First-principles data

| Formula | Symmetry | Case | Functional | Remark | ΔHf [eV per atom] | measured |
|---|---|---|---|---|---|---|
| FeB-type LaSi | - | - | PBE+D3(BJ) | doubtful: it includes the strain energy of another functional's geometry | -0.79 | formation enthalpy -130 kJ/mol (298 K) |
| Ti2S3Se | Cm | sheet, 1 layer | LDA | - | -1.25 | - |
| MnP-type PtSi | - | - | PBEsol | - | -0.74 | formation enthalpy -120 kJ/mol (298.15 K) |
| Bi2OSe2 | #129 | - | PBEsol | - | -0.68 | - |